Formula; Space group; Case; Functional; Remark; Result; lab value
Ti₆C₅; #12; -; r2SCAN with the coupling to phonons; -; Sommerfeld constant from r2SCAN with any spin-orbit coupling correction included 8.68 mJ/(mol K²); -
ScInO₃; #185; -; AMSET without the carriers' screening of phonons (r2SCAN's bands fitted to HSE06's, with spin-orbit coupling); -; "relative contribution of polar optical phonons to electron scattering in the pure crystal at 900 K 99 %; best-to-worst-axis S²σ ratio at 900 K from AMSET, at the electron concentration that maximizes the best-axis S²σ 1.1; n-type PF_max at 900 K (AMSET, best axis) 2.4 μW/(cm K²); electrical conductivity at an electron concentration of 10¹⁹ cm⁻³ and 900 K (AMSET) 12 S/cm; electron mobility at n = 10¹⁹ cm⁻³ and 900 K (AMSET) 8 cm² V⁻¹ s⁻¹"; -
LiBC; P63/mmc; -; BSE on r2SCAN; -; "C K-edge linear dichroism 4.20 Mb; BSE core-exciton binding energy of the first C K-edge peak -0.2 eV"; -
HoCo₂Ge₂; #139; -; phonons alone in PBEsol, at 300 K; -; electron mean free path λ (300 K) 8.8 nm; -
LaGaTeO₆; #163; -; r²SCAN; -; "rigidity modulus 60 GPa; E 158 GPa"; -
calcite-type GaBO₃; #167; -; r2SCANh; -; "computed smallest valence-to-conduction band separation at the same k-point 6.14 eV; computed E_gap with SO coupling 6.13 eV; density 5.03 g/cm3; energy relative to the most stable decomposition products -31 meV atom⁻¹"; -
calcite-type MnCO₃; -; -; r2SCAN+U with the gap of HSE06, with independent particles; -; "imaginary refractive index k of the film at 365 nm 0.00; refractive index n of the film at 365 nm 1.81"; -
DyTaN₂; #62; -; r2SCAN, at 300 K with vibrations; -; r2SCAN volume at 300 K including vibrational effects 12.59 Å³ per atom; -
Rb₂S₃; #36; -; r2SCAN, of the electrons alone, at long wavelengths; -; "optical anisotropy Δn 0.309; real part of the refractive index 1.913"; -
BaSbO₂Cl(010) surface; #63; -; r²SCAN; may be polar; E_surf 1.20 J/m2; -
NaSr₇Ru₂O₁₂; #155; -; r²SCAN; -; atomic volume 14.4 Å³ per atom; -
BaNd₂ZnO₅; #140; -; r²SCAN; 4f levels left out; computed smallest valence-to-conduction band separation at the same k-point 3.73 eV; -
chalcopyrite MgSnP₂; -; -; derived from AMSET without the carriers' screening of phonons (r2SCAN's bands fitted to HSE06's, with spin-orbit coupling), and from the phonons' Boltzmann equation (r2SCAN+rVV10); -; peak n-type ZT at 900 K with the lattice thermal conductivity scaled from 300 K 0.488; -
SrSi6N8; Imm2; (110) surface; r²SCAN; -; E_surf 1.95 J/m2; -
ordered SrTe₀.₂₅Se₀.₇₅; #160; -; DD-r2SCANH with spin-orbit coupling; -; computed bandgap energy 3.83 eV; -
ordered In₀.₅Ga₀.₅AlO₃(100) surface; #15; -; r²SCAN; -; VBM depth below vacuum 7.61 eV; -
Cu₂VO₅; #14; -; r2SCAN+U; -; "largest atomic magnetic moment 0.66 μ_B; saturation magnetization 0.00 T; ferromagnetic stabilization energy relative to the lowest competing magnetic order -8.4 meV per magnetic atom"; -
La₃Ir₂O; #15; -; r2SCAN, for the best-conducting or the mean polarisation; above a zero of ε1 at 0.21 eV that is too damped to count; lowest plasmon energy ħω_p (highest-conductivity or averaged polarization) 12.19 eV; -
TiCd; #129; -; GGA-PBEsol; -; "rigidity modulus 28 GPa; E 76 GPa"; -
CaAl₂S₄(001) surface; #70; -; r²SCAN; may be polar; E_surf 1.36 J/m2; -
KLiBaZnF₆; #216; -; r²SCAN; -; total magnetic moment per atom 0.00 Bohr magnetons per atom; -
γ-In₂Se₃; #169; -; an independent-particle absorption spectrum (r2SCAN+rVV10, shifted to HSE06's gap); -; "computed absorption onset relative to the band gap 0.15 eV; birefringence at 589 nm 0.191; n(589 nm) 2.98"; -
Rb₂Na₂TiO₄; #121; -; ensemble Monte Carlo (on r2SCAN's valleys corrected by HSE06); -; "percentage fall in electron velocity from its maximum on doubling the field at 600 K 28 %; maximum of the electron velocity–field curve at 600 K 1.024 10⁷ cm/s; field required for 90% of maximum electron velocity at 600 K 840 kV/cm; electron mobility parallel to the electric field at 600 K (Monte Carlo) 11 cm² V⁻¹ s⁻¹; electric field at peak electron drift velocity at 600 K 1100 kV/cm; average electron energy at 100 kV/cm and 600 K 0.081 eV"; -
1T-ZrSe₂; #164; -; HSE; -; computed bandgap energy 1.05 eV; band gap = 1.18 eV